r2SCAN0 run on monoclinic KB3O5 [P21/c, #14] finished: unit-cell parameter a = 9.271 Å, unit-cell parameter b = 6.620 Å, lattice parameter c = 21.014 Å, unit-cell angle β = 94.37 °
r2SCANh run on triclinic K2Mn(SO4)2·2H2O [P-1, #2] finished: unit-cell parameter a = 6.532 Å, unit-cell parameter b = 7.307 Å, lattice parameter c = 10.666 Å, interaxial angle alpha = 72.78 °, unit-cell angle β = 74.04 °, unit cell angle ∠(a, b) = 69.78 °
r2SCAN+D3 run on tetragonal TlSe finished: unit-cell parameter a = 8.048 Å, lattice parameter c = 7.037 Å; vs measured: a = 8.04, c = 7.01 Å (TlSe type)
optB88-vdW run on tetragonal Ag2Lu [I4/mmm, #139] finished: unit-cell parameter a = 3.662 Å, lattice parameter c = 9.106 Å; vs measured: a = 3.628, c = 9.113 Å (MoSi2 type)
PBE0 run on hexagonal In2SrAs2 [P63/mmc, #194] finished: unit-cell parameter a = 4.244 Å, lattice parameter c = 18.214 Å; vs measured: a = 4.222, c = 18.11 Å (hexagonal EuIn2P2 type, single crystal, 200 K, single-crystal X-ray diffraction)
HSEsol run on triclinic MoZnO4 finished: unit-cell parameter a = 6.926 Å, unit-cell parameter b = 8.279 Å, lattice parameter c = 9.670 Å, interaxial angle alpha = 96.54 °, unit-cell angle β = 107.12 °, unit cell angle ∠(a, b) = 101.88 °
BEEF-vdW run on cubic RuO2 [Pa-3, #205] finished: unit-cell parameter a = 4.901 Å; vs measured: a = 4.859 Å (time-of-flight neutron powder diffraction)
DFT-PBE run on dolomite CaMg(CO3)2 [R-3] finished: unit-cell parameter a = 4.854 Å, lattice parameter c = 16.221 Å; vs measured: a = 4.803, c = 15.984 Å (dolomite)
DFT-HSE06 run on KInSe2 [C2/c] finished: unit-cell parameter a = 11.563 Å, unit-cell parameter b = 11.569 Å, lattice parameter c = 15.818 Å, unit-cell angle β = 100.44 °
vdW-DF3-opt2 run on tetragonal Cu3Ba2O4Cl2 [I4/mmm, #139] finished: unit-cell parameter a = 5.524 Å, lattice parameter c = 13.807 Å; vs measured: a = 5.519, c = 13.834 Å (single crystal, single-crystal X-ray diffraction)
r2SCANh run on braunite (Mn7SiO12) finished: unit-cell parameter a = 9.422 Å, lattice parameter c = 18.643 Å; vs measured: a = 9.44, c = 18.76 Å (braunite)
vdW-DF-cx run on tetragonal WNa3O4Cl [P4/nmm, #129] finished: unit-cell parameter a = 7.551 Å, lattice parameter c = 5.363 Å; vs measured: a = 7.518, c = 5.36 Å (293 K, diffraction)
r2SCANh run on α-Li3N finished: unit-cell parameter a = 3.599 Å, lattice parameter c = 3.848 Å; vs measured: a = 3.648, c = 3.875 Å (293 K, powder X-ray diffraction)
DFT-PBE run on chalcopyrite ZnGeP2 [I-42d, #122] finished: unit-cell parameter a = 5.502 Å, lattice parameter c = 10.843 Å; vs measured: a = 5.463, c = 10.74 Å (chalcopyrite, 298 K)
HSEsol run on ScOs2 [P63/mmc] finished: unit-cell parameter a = 5.108 Å, lattice parameter c = 8.534 Å; vs measured: a = 5.179, c = 8.484 Å (hexagonal Laves C14, MgZn2-type, 300 K, powder XRD)
DFT-PBE run on cubic perovskite CaRbF3 finished: unit-cell parameter a = 4.514 Å; vs measured: a = 4.452 Å